DFT results

DFT (LDA) predicts that Co3Au3Sn2 in R3m (at 2 GPa) has a lattice constant a of 4.081 angstrom, a cell length c of 26.63 angstrom, a density of 13.04 g/cc, a mean distance to the closest neighbouring atom of 2.538 angstrom, a minimum first-shell coordination distance d_min of Sn of 2.546 angstrom and a d_max from Sn to its first coordination shell of 2.999 angstrom. Experiment gives unstrained HfNCl (R-3m) a = 3.577, c = 27.711 Å (single crystal, single-crystal X-ray diffraction). PBE+D3(BJ) gives HfNCl (hafnium nitride chloride) in R-3m, #166 ((0001) plane strained biaxially by +1%) a lattice constant a of 3.600 angstrom, a cell length c of 27.36 angstrom, a density of 7.397 g/cc, a mean distance to the closest neighbouring atom of 2.329 angstrom, a minimum first-shell coordination distance d_min of Cl of 2.741 angstrom and a d_max from Cl to its first coordination shell of 3.041 angstrom. DFT (LDA) predicts that BaCaHfTiO6 in I-4 (-3% biaxial strain in the (001) plane) has a lattice constant a of 5.386 angstrom, a cell length c of 8.214 angstrom, a density of 6.965 g/cc, a mean distance to the closest neighbouring atom of 2.065 angstrom, a minimum first-shell coordination distance d_min of Ti of 1.906 angstrom and a d_max from Ti to its first coordination shell of 2.021 angstrom. DFT-PBE gives NbTi3O8 in C2/m, #12 ((001) plane strained biaxially by +1.5%) a lattice constant a of 9.554 angstrom, a unit cell dimension b of 6.076 angstrom, a cell length c of 4.620 angstrom, a density of 4.514 g/cc, a mean distance to the closest neighbouring atom of 1.997 angstrom and a minimum first-shell coordination distance d_min of Nb of 2.006 angstrom.